First-principles data

[rSCAN] B2 RhFe: atomic volume = 13 A^3/atom; vs measured: volume = 13.41 Å³/atom (diffraction)
[r2SCAN] SrMg3PbN4 in Cm, +1.5% uniaxial strain along [001] (remark: doubtful): harmonic mean of the directional hole effective masses = 1.202 m_0
[r2SCAN] Nb2TaMo6 in C2/m, -1.5% uniaxial strain along [100]: atomic volume = 16 A^3/atom
[r2SCAN] Ca3Ag2AsP3 in Cm: atomic volume = 22 A^3/atom
[OFR2] Pt7Ni4 in #2, under biaxial strain of +2% in the (010) plane: density of states within about 0.4 eV of the Fermi energy = 1.368 states/eV per atom, spin polarisation in the vicinity of the Fermi level = -39.75 %, max. atomic spin moment ms = 0.852 Bohr magnetons
[r2SCAN] Hg6TeS3Se2, isolated sheet, biaxial in-plane strain ε = +2.4%: average distance from each atom to its closest neighbor = 2.559 Å, thickness d from the bottommost to the topmost atom = 7.239 Å, shortest Te–neighbor distance in the first coordination shell = 2.746 Å, first-shell Te bond distance (max.) = 2.772 Å
[HSE06] Al3Sb2As in #63, +2.4% uniaxial deformation along [001]: density of states within about 0.4 eV of the Fermi energy = 0.278 states/eV per atom
[r2SCAN] CaVCrB6 in #44, under biaxial strain of -1.6% in the (001) plane: atomic volume = 9 A^3/atom
[LDA (VWN)] Sc3Sn in #221: calculated energy gap = 0.0 eV
[BLYP] La2Al in #62, same cell size and shape as La2Pt: calculated energy gap = 0.0 eV
[HSE06] MgNiAg4Si2S8 in Amm2: max. atomic spin moment ms = 1.555 Bohr magnetons
[BEEF-vdW] ordered InAs0.4Sb0.6 in #166: density of states within about 0.2 eV of the Fermi energy = 0.586 states/eV per atom
[PBEsol] ordered InGaSn0.5Ge0.5Se3 in #38, under biaxial strain of +2.25% in the (001) plane: density of states within about 0.4 eV of the Fermi energy = 0.402 states/eV per atom, strain energy = 7.119 meV/atom, direction-averaged in-plane stress σip (positive for tension) = 2.025 GPa
[PBEsol] Ag2CoAl3 in #123: elastic constant C13 = 111.3 GPa, elastic constant C33 = 140.8 GPa, elastic constant C44 = 67.39 GPa, max. atomic spin moment ms = 0.568 Bohr magnetons, Voigt-Reuss-Hill Poisson ratio ν_VRH = 0.323, polycrystalline longitudinal sound velocity = 5.365 km s⁻¹
[MS0] SnHg2STe2 in #12 (remark: doubtful: it includes the strain energy of another functional's geometry): E_f = -0.2 eV/atom
[OFR2] Ca3Ag4In2 in #12 (remark: doubtful: it includes the strain energy of another functional's geometry): E_f = -0.3 eV/atom
[r2SCAN+rVV10] PbSiC2 in Pmm2, at 2 GPa (remark: doubtful): ⟨vF⟩ = 7.412 10⁵ m/s
[HSE06] Co2CuAl in #123 (remark: doubtful: it relaxed to a cell whose proportions differ from the given one's by over 8%; without LO-TO splitting): highest phonon wavenumber at q = 0 (without LO–TO splitting) = 312 cm⁻¹
[rev-vdW-DF2] Hf2PdS6 in P-1 (remark: doubtful: two programs disagree under rev-vdW-DF2): harmonic mean of the directional hole effective masses = 1.075 m_0
[WC] TiMoGe2Si2 in #22: calculated energy gap = 0.0 eV
[r2SCAN+D3(BJ)] C12H16Cl2CuN4O8 in #2: total magnetic moment per atom = 0.0 μB per atom
[PET-OMAD-S (machine-learned potential)] HfV3Al2C2 in P3m1: Hill-averaged shear modulus GH = 109.2 GPa, VRH-averaged elastic modulus E = 265.7 GPa, elastic constant C11 = 286.1 GPa, elastic constant C12 = 78.17 GPa, elastic constant C13 = 96.71 GPa, elastic constant C33 = 289.8 GPa
[r2SCAN] Mg2Mo4NiRh5 in I4/mmm, -2% biaxial strain in the (001) plane (remark: doubtful): strain energy = 13.76 meV/atom
[r2SCAN] Ir2Co3AgNi2Al8 in #38, same cell size and shape as Ir2AgPt3Ni2Al8: average distance from each atom to its closest neighbor = 2.585 Å, mean radius of the first coordination shell around the cobalt site = 2.751 Å
[HSE06] CdCr2GeO6 in #146: atomic volume = 10 A^3/atom
[HSE06] CaPbTl2Se2I2 in #160: calculated energy gap = 1.6 eV
[BEEF-vdW] VSnS4 in #82 (remark: doubtful: it includes the strain energy of another functional's geometry): E_f = -0.6 eV/atom
[LDA] SiCl3 in R-3, at 0.5 GPa: calculated smallest valence-to-conduction band gap at the same k-point = 4.815 eV
[SOGGA11] B4P3Bi in I-42m: Debye characteristic temperature from elastic data = 662.0 K
[r2SCAN] Ag3P11 in #8, under biaxial strain of +1% in the (100) plane: atomic volume = 21 A^3/atom; vs measured: unstrained Ag3P11 (Cm): volume = 20.31 Å³/atom (diffraction)
[HSE06] NbPd6Cu in #38, under biaxial strain of +1% in the (010) plane: calculated energy gap = 0.0 eV
[HSEsol] MgAu5Sn in #123: density of states within about 0.2 eV of the Fermi energy = 0.321 states/eV per atom